Simulation summary

According to DFT-PBE, PrZn₅ (P6/mmm, No. 191) has a crystal density of 7.169 g cm⁻³, a ⟨d_NN⟩ of 2.725 Å, a length of lattice vector a of 5.415 Å, a lattice parameter c of 4.267 Å and a ⟨d_NN⟩ (Pr site, 18-fold coordination) of 3.340 Å.

At the PBE+D3(BJ) level, BiSbTe₃ (Cm, No. 8) (Cm order with 48% unlike pairs) shows a crystal density of 7.277 g cm⁻³, a ⟨d_NN⟩ of 3.051 Å, a length of lattice vector a of 20.22 Å, a unit cell dimension b of 4.328 Å, a lattice parameter c of 14.16 Å and a conventional unit-cell parameter β of 128.0 °.

At the DFT-PBEsol level, FeAuNi₂ (Pmma, No. 51) shows a crystal density of 12.35 g cm⁻³, a ⟨d_NN⟩ of 2.444 Å, a length of lattice vector a of 5.290 Å, a unit cell dimension b of 3.555 Å, a lattice parameter c of 5.295 Å and a ⟨d_NN⟩ (Au site, 12-fold coordination) of 2.660 Å.

According to PBE+D3(BJ), HfSe₂ (P6₃/mmc, No. 194) has a crystal density of 7.706 g cm⁻³, a ⟨d_NN⟩ of 2.685 Å, a length of lattice vector a of 3.632 Å, a lattice parameter c of 12.70 Å and a shortest Hf–X distance (X any atom) of 2.685 Å. Experimentally, HfSe2 (P-3m1) has a density of 7.46 g/cm³.

At the DFT-PBE level, ordered Cd₀.₅Zn₀.₅Al₂O₄ (F4̄3m, No. 216) (+1.5% uniaxial strain along [110]) shows a crystal density of 4.715 g cm⁻³, a ⟨d_NN⟩ of 1.952 Å, a smallest first-neighbour distance of oxygen of 1.919 Å, a d_max from O to its first coordination shell of 2.102 Å and a mean transverse strain ε_trans of -0.449 %.

At the DFT-PBEsol level, YNi₅ (P6/mmm, No. 191) shows a crystal density of 8.127 g cm⁻³, a ⟨d_NN⟩ of 2.458 Å, a length of lattice vector a of 4.809 Å, a lattice parameter c of 3.902 Å and an average first-shell bond length around the Ni site of 2.398 Å. In experiments on YNi5 (P6/mmm), the density is 7.76 g/cm³ (CaCu5 type, X-ray density from lattice constants) and a = 4.891, c = 3.961 Å (CaCu5 type).

According to DFT-PBE, fluorite-type BaBr₂ has a crystal density of 4.198 g cm⁻³, a ⟨d_NN⟩ of 3.367 Å, a length of lattice vector a of 7.775 Å and a ⟨d_NN⟩ (Br site, 4-fold coordination) of 3.367 Å. As measured, BaBr2 (orthorhombic, Pnma) has a density of 4.781 g/cm³ (298 K).

At the rVV10 level, ReNa₂Cl₆ (R3̄, No. 148) (remark: not the ground state) shows a crystal density of 3.389 g cm⁻³, a ⟨d_NN⟩ of 2.474 Å, a length of lattice vector a of 6.694 Å, a lattice parameter c of 16.85 Å and a ⟨d_NN⟩ (Na site, 3-fold coordination) of 2.756 Å.

According to DFT-PBE, ZnTaSb2 (R3m) has a crystal density of 6.704 g cm⁻³, a ⟨d_NN⟩ of 2.673 Å, a length of lattice vector a of 4.362 Å, a lattice parameter c of 22.09 Å and a ⟨d_NN⟩ (Ta site, 4-fold coordination) of 2.723 Å.

At the DFT-PBE level, ordered Cd₀.₂₅Zn₀.₇₅Se₀.₅Te₀.₅ (P4̄m2, No. 115) shows a crystal density of 5.351 g cm⁻³, a ⟨d_NN⟩ of 2.598 Å, a length of lattice vector a of 4.290 Å, a lattice parameter c of 12.17 Å and a ⟨d_NN⟩ (Se site, 4-fold coordination) of 2.534 Å.

According to DFT-PBE, Na2NbSbO6 (R-3) has a crystal density of 4.918 g cm⁻³, a ⟨d_NN⟩ of 2.071 Å, a length of lattice vector a of 5.528 Å, a lattice parameter c of 13.65 Å and an average first-shell bond length around the Na site of 2.532 Å.

At the PBE+D3(BJ) level, NiRhCl₆ (C2, No. 5) shows a crystal density of 3.659 g cm⁻³, a ⟨d_NN⟩ of 2.314 Å, a length of lattice vector a of 5.908 Å, a unit cell dimension b of 10.27 Å, a lattice parameter c of 5.911 Å and a conventional unit-cell parameter β of 108.7 °.

According to DFT-PBEsol, LuN (Fm-3m) (+1.6% biaxial strain in the (001) plane) has a crystal density of 11.80 g cm⁻³, a ⟨d_NN⟩ of 2.334 Å, a smallest first-neighbour distance of nitrogen of 2.334 Å, a d_max from N to its first coordination shell of 2.387 Å and a strain perpendicular to the (001) plane of -0.636 %. Measurements on unstrained LuN (cubic, Fm-3m) find a density of 11.6 g/cm³ (298 K).

According to DFT (r2SCAN), Ba₃In₂O₃Te₃ (Imm2, No. 44) has a crystal density of 5.515 g cm⁻³, a ⟨d_NN⟩ of 2.532 Å, a length of lattice vector a of 4.449 Å, a unit cell dimension b of 4.923 Å, a lattice parameter c of 29.48 Å and an average first-shell bond length around the Te site of 2.944 Å.

At the DFT-PBE level, Sr₆SnPbO₂ (P4/mmm, No. 123) (P4/mmm order with 67% unlike pairs) shows a crystal density of 5.266 g cm⁻³ and a ⟨d_NN⟩ of 2.806 Å.

At the DFT-PBEsol level, AgLaO₂ (P6₃/mmc, No. 194) shows a crystal density of 6.122 g cm⁻³, a ⟨d_NN⟩ of 2.115 Å, a length of lattice vector a of 3.795 Å, a lattice parameter c of 12.12 Å and a ⟨d_NN⟩ (La site, 6-fold coordination) of 2.416 Å.

At the DFT-PBEsol level, TiPbCSn (P3m1, No. 156) shows a crystal density of 7.836 g cm⁻³, a ⟨d_NN⟩ of 2.394 Å, a length of lattice vector a of 3.414 Å, a lattice parameter c of 16.20 Å and a ⟨d_NN⟩ (Ti site, 4-fold coordination) of 2.948 Å.

At the DFT-PBEsol level, CaZn₂PAs (P3m1, No. 156) shows a crystal density of 4.722 g cm⁻³, a ⟨d_NN⟩ of 2.551 Å, a length of lattice vector a of 4.056 Å, a lattice parameter c of 6.829 Å and a ⟨d_NN⟩ (Ca site, 6-fold coordination) of 2.936 Å.

According to DFT-PBE, CdPb₆Se₂Te₅ (R3m, No. 160) has a crystal density of 5.880 g cm⁻³, a ⟨d_NN⟩ of 3.001 Å, a length of lattice vector a of 4.598 Å, a lattice parameter c of 99.53 Å and a ⟨d_NN⟩ (Pb site, 4-fold coordination) of 3.130 Å.

According to DFT-PBEsol, spinel CdY₂S₄ has a crystal density of 4.026 g cm⁻³, a ⟨d_NN⟩ of 2.590 Å, a length of lattice vector a of 11.14 Å and a ⟨d_NN⟩ (Y site, 6-fold coordination) of 2.710 Å. Measurements on CdY2S4 (Fd-3m) find a density of 3.94 g/cm³ (spinel, calculated from X-ray cell) and a = 11.216 Å (experimental value from ICSD).

At the DFT (r2SCAN) level, bixbyite In₂O₃ (Ia3̄, No. 206) (-3% biaxial strain in the (001) plane) shows a crystal density of 7.218 g cm⁻³, a ⟨d_NN⟩ of 2.120 Å, a smallest first-neighbour distance of indium of 2.112 Å, a d_max from In to its first coordination shell of 2.227 Å and a strain perpendicular to the (001) plane of 2.959 %. In experiments on unstrained In2O3 (bcc, Ia-3), the density is 7.18 g/cm³.

According to DFT-PBEsol, BaIn₂HfO₆ (P4/mmm, No. 123) has a crystal density of 7.862 g cm⁻³, a ⟨d_NN⟩ of 2.195 Å, a length of lattice vector a of 4.017 Å, a lattice parameter c of 8.397 Å and a ⟨d_NN⟩ (In site, 6-fold coordination) of 2.077 Å.

According to DFT-PBE, TiC (P3m1) (at 4.5 GPa) has a crystal density of 4.473 g cm⁻³, a ⟨d_NN⟩ of 2.039 Å and a ⟨d_NN⟩ (Ti site, 4-fold coordination) of 2.090 Å. Measurements on TiC (Fm-3m) at ambient pressure find a density of 4.9 g/cm³ (fibre).

According to DFT-PBEsol, InNbC₂ (P3m1, No. 156) (P3m1 order with 12% unlike pairs) has a crystal density of 6.507 g cm⁻³, a ⟨d_NN⟩ of 2.106 Å, a length of lattice vector a of 3.616 Å and a lattice parameter c of 20.89 Å.

At the DFT-PBEsol level, WC (Fm3̄m, No. 225) (-0.5% biaxial strain in the (110) plane) shows a crystal density of 15.94 g cm⁻³, a ⟨d_NN⟩ of 2.162 Å, a smallest first-neighbour distance of tungsten of 2.162 Å, a d_max from W to its first coordination shell of 2.172 Å and a strain perpendicular to the (110) plane of 0.469 %. In experiments on unstrained WC (α, hexagonal, P-6m2), the density is 15.7 g/cm³ (293 K).

At the PBE+D3(BJ) level, CuAlBr₄ (C2/m, No. 12) shows a crystal density of 4.648 g cm⁻³, a ⟨d_NN⟩ of 2.522 Å, a length of lattice vector a of 12.45 Å, a unit cell dimension b of 3.686 Å, a lattice parameter c of 6.494 Å and a conventional unit-cell parameter β of 100.3 °.

At the DFT-PBE level, Sn₃SSe₂ (Immm, No. 71) shows a crystal density of 5.619 g cm⁻³, a ⟨d_NN⟩ of 2.969 Å, a length of lattice vector a of 4.236 Å, a unit cell dimension b of 6.000 Å, a lattice parameter c of 12.70 Å and a ⟨d_NN⟩ (Sn site, 6-fold coordination) of 2.997 Å.

According to DFT-PBE, ordered Ba₀.₅Sr₀.₅HfO₃ (Imm2, No. 44) has a crystal density of 7.820 g cm⁻³, a ⟨d_NN⟩ of 2.209 Å, a length of lattice vector a of 5.889 Å, a unit cell dimension b of 8.296 Å, a lattice parameter c of 5.894 Å and a ⟨d_NN⟩ (Hf site, 6-fold coordination) of 2.095 Å.

According to DFT-PBE, Cd₃SeTe₂ (P3̄m1, No. 164) has a crystal density of 6.857 g cm⁻³, a ⟨d_NN⟩ of 2.979 Å, a length of lattice vector a of 4.226 Å, a lattice parameter c of 10.51 Å and a ⟨d_NN⟩ (Cd site, 6-fold coordination) of 3.005 Å.

At the DFT-PBEsol level, γ-Ni shows a crystal density of 9.408 g cm⁻³, a ⟨d_NN⟩ of 2.447 Å, a length of lattice vector a of 3.460 Å and a ⟨d_NN⟩ (Ni site, 12-fold coordination) of 2.447 Å. As measured, it has a density of 8906 kg/m³ (293 K) and a = 3.5 Å (fcc, 298 K).

According to DFT (r2SCAN), Mg3Sn (Pm-3m) has a crystal density of 3.619 g cm⁻³, a ⟨d_NN⟩ of 3.144 Å, a length of lattice vector a of 4.447 Å and a ⟨d_NN⟩ (Sn site, 12-fold coordination) of 3.144 Å. As measured, Mg3Sn (Pm-3m) has a = 4.53 Å (nanostructure, aberration-corrected STEM).

At the DFT-PBEsol level, WTa5Cr2N8 (C2/m) shows a crystal density of 13.66 g cm⁻³, a ⟨d_NN⟩ of 2.142 Å, a length of lattice vector a of 9.802 Å, a unit cell dimension b of 5.732 Å, a lattice parameter c of 5.647 Å and a conventional unit-cell parameter β of 90.06 °.